Simulation summary

At the r2SCAN level, FeIr3 (Pm-3m, #221) shows a shear modulus of 162 GPa and a Young's modulus of 414 GPa.
At the r2SCAN level, V2RhC (P63/mmc, #194) shows a shear modulus of 112 GPa and a Young's modulus of 294 GPa.
At the r2SCAN level, MAX-phase V2GaN (nonmagnetic calculation) shows a shear modulus of 107 GPa and a Young's modulus of 269 GPa.
At the r²SCAN+U+rVV10 level, sarcopside-type Ni3(PO4)2 (P21/c) shows a shear modulus of 65 GPa and a Young's modulus of 164 GPa.
At the r2SCAN level, Mg14InBi (P-6m2) shows a shear modulus of 18 GPa and a Young's modulus of 46.1 GPa.
According to r²SCAN+rVV10, ZnTe has a shear modulus of 25 GPa and a Young's modulus of 65 GPa. In the lab, ZnTe (F-43m) shows a shear modulus of 23.5 GPa and a Young's modulus of 64 GPa (zincblende, isotropic polycrystal average).
According to r²SCAN+U, Li2CuO2 (Immm, #71) has a shear modulus of 50 GPa and a Young's modulus of 129 GPa.
At the r2SCAN level, Ti4SnSb (P-6m2, #187) shows a shear modulus of 51 GPa and a Young's modulus of 133 GPa.
At the r2SCAN level, LiMgAs (F-43m) shows a shear modulus of 41 GPa and a Young's modulus of 97 GPa.
According to r2SCAN, La2Ni4AlSi3 (P-4m2, #115) has a shear modulus of 54 GPa and a Young's modulus of 142 GPa.
At the r²SCAN+U level, MnVO4 (Cmcm, #63) shows a shear modulus of 41 GPa and a Young's modulus of 109 GPa.
At the r2SCAN level, Rb2Al2O(OH)6 (Aea2, #41) shows a shear modulus of 16 GPa and a Young's modulus of 42 GPa.
At the r2SCAN level, Al(SeH)Se (Pm, #6) shows a shear modulus of 8 GPa and a Young's modulus of 20 GPa.
According to r²SCAN+U+rVV10, Cd2MnI6 (P-31m, #162) has a shear modulus of 10 GPa and a Young's modulus of 25 GPa.
According to r2SCAN, eta-carbide Mo3Co3C has a shear modulus of 102 GPa and a Young's modulus of 268 GPa.
According to r²SCAN+rVV10, Mg6Se5S (C2/m, #12) has a shear modulus of 49 GPa and a Young's modulus of 120 GPa.
At the r2SCAN level, orthorhombic BaSi2 (Pnma, #62) shows a shear modulus of 21 GPa and a Young's modulus of 51 GPa.
At the r²SCAN+rVV10 level, K2Pb2O3 (I213, #199) shows a shear modulus of 17 GPa and a Young's modulus of 43 GPa.
At the r²SCAN+U+rVV10 level, SrTe2 (Pa-3) shows a shear modulus of 7 GPa and a Young's modulus of 20 GPa.
At the r²SCAN+U level, CsCo3O6 (C2/m, #12) shows a shear modulus of 31 GPa and a Young's modulus of 80 GPa.
At the r2SCAN level, Sc2Pt5Al (Pbam, #55) shows a shear modulus of 43 GPa and a Young's modulus of 121.3 GPa.
According to r2SCAN, fluorite-type GdH2 has a shear modulus of 51 GPa and a Young's modulus of 127 GPa.
At the r2SCAN level, CaNi4P3 (P4/mmm, #123) shows a shear modulus of 74 GPa and a Young's modulus of 190 GPa.
According to r2SCAN, Sc4GeS2 (I41/amd, #141) has a shear modulus of 51.7 GPa and a Young's modulus of 131 GPa.
According to r2SCAN, ScTaC2 (R-3m, #166) has a shear modulus of 189 GPa and a Young's modulus of 450 GPa.
At the r²SCAN+D4 level, C6H8O2N3Cl (P21/c, #14) shows a shear modulus of 4 GPa and a Young's modulus of 11 GPa.
At the r2SCAN level, Ti2CN (R-3m, #166) shows a shear modulus of 208 GPa and a Young's modulus of 501 GPa. Measurements on Ti2CN (alloy, Fm-3m) find a Young's modulus of 430 GPa (sound velocity).
According to r2SCAN, Hf4BN2 (Imma) has a shear modulus of 133 GPa and a Young's modulus of 327 GPa.
At the r²SCAN+rVV10 level, SrSnS3 (Pnma, #62) shows a shear modulus of 33 GPa and a Young's modulus of 83 GPa.
At the r2SCAN level, LiCaCoF6 (P-31c) shows a shear modulus of 36 GPa and a Young's modulus of 93 GPa.
At the r²SCAN+rVV10 level, Ca3NBr3 (P21/m, #11) shows a shear modulus of 25 GPa and a Young's modulus of 60 GPa.
According to r2SCAN, K2NaGaP2 (Ibam, #72) has a shear modulus of 17 GPa and a Young's modulus of 43 GPa.